At the r²SCAN level, CdMn2O4 [I41/a] (at the lattice parameters of MgMn2O4) shows a calculated VBM–CBM gap of 0.7 eV.
According to LDA, Ge5Se4Te [C2/m] has an atomic volume of 22 A^3/atom.
At the GGA-PBE level, CoPt3Si8 [Cmmm] (uniaxial ε_[001] = +3%, ε⊥ = 0) shows a mean distance to the closest neighbouring atom of 2.417 Å, a shortest Si–neighbor distance in the first coordination shell of 2.346 Å and a d_max from Si to its first coordination shell of 3.009 Å.
According to WC, SnGeO4 [F-43m] has a calculated VBM–CBM gap of 2.0 eV.
At the PET-OMat-S (machine-learned potential) level, V2Se5 [Cmmm] shows a formation enthalpy of -0.3 eV atom⁻¹.
According to GW (G0W0@PBE), Hf2ZrS6 [R-3] ((0001) biaxial strain, ε = +2%) has a calculated VBM–CBM gap of 1.7 eV.
According to GFN1-xTB (tight binding), GaAs [P63mc] (at the lattice parameters of InAs) has a K0 of 26 GPa. As measured, unstrained GaAs (F-43m) has a bulk modulus of 74.66 GPa (298 K, isothermal).
According to HSE06@PBE, Ag2Ge2O3 [R-3m] (at p = 3 GPa) has a calculated VBM–CBM gap of 2.1 eV.
At the GGA-PBEsol level, Al2Sc3N5 [Immm] shows an atomic volume of 10 A^3/atom.
At the r²SCAN level, In4PAs3 [R3m] (-1.2% [11-20] uniaxial strain) shows a strain energy Es of 1.058 meV per atom and a uniaxial stress σ (positive in tension) of -1.011 GPa.
At the rigid-ion Morse (force field) level, t-ZrO2 ((001) biaxial strain, ε = +2.4%) (remark: doubtful) shows an atomic volume of 11 A^3/atom. Experiment gives unstrained ZrO2 (P42/nmc) a volume of 11.13 Å³/atom (diffraction).
At the SevenNet-l3i5 (machine-learned potential) level, an isolated sheet of WMoTe4 (biaxially strained in plane by -1%) shows a lowest Γ-point phonon frequency excluding acoustic modes (imaginary reported as negative) of 54.05 cm-1.
At the r²SCAN level, RuCo2NiSi8 [Cm] ([001], [010] shear strain component = +2.25%) (remark: doubtful) shows a strain energy Es of 1.374 meV per atom.
At the r2SCAN+D4 level, Mg5Zn2O7 [C2/m] (+3% [010] uniaxial strain) shows an average electronic part of the relative permittivity of 3.443 and a polarization-averaged long-wavelength refractive index of 1.855.
According to EAM (force field), A15 Zr3Au ((110) biaxial strain, ε = -1%) has a strain energy Es of 1.111 meV per atom and an average in-plane stress (σxx + σyy)/2 (tensile > 0) of -0.774 GPa.
At the GGA-PBEsol level, Cd3HgSe4 [R-3m] shows a formation enthalpy of -0.4 eV atom⁻¹.
At the r²SCAN level, Sn3Ge2Si [P3m1] shows a calculated VBM–CBM gap of 0.0 eV.
At the GGA-PBEsol level, HfCoNiSi2 [I-4m2] shows an atomic volume of 13 A^3/atom.
According to GGA-PBEsol, WMo [Cmmm] (-1.5% biaxial strain in the (001) plane) has a lowest Γ-point phonon frequency excluding acoustic modes (imaginary reported as negative) of 144.3 cm-1.
At the GGA-PBE level, CuAgTa2O6 [R32] shows an atomic volume of 12 A^3/atom.
At the Stillinger-Weber (force field) level, Zn6STe5 [P-4m2] (remark: without LO-TO splitting) shows an ω_max(Γ) of 403 cm-1.
According to GGA-PBE, ZrNbC2 [R-3m] (-1.5% [0001] uniaxial strain) has a density of states at the Fermi energy of 0.318 states/eV per atom, a Fermi-surface average of vF of 6.675 10⁵ m/s, a strain energy Es of 3.750 meV per atom and a uniaxial stress σ (positive in tension) of -6.372 GPa.
At the GGA-PBEsol level, InAlN2 [P3m1] (+1.5% uniaxial strain along [0001]) shows a strain energy Es of 2.110 meV per atom and a uniaxial stress σ (positive in tension) of 3.798 GPa.
At the GGA-PBE level, a sheet of CdCl2 (+1% uniaxial strain in its plane, at right angles to a shortest lattice vector) shows a strain energy Es of 0.243 meV per atom and a 2D uniaxial stress σ (positive in tension) of 0.239 N/m.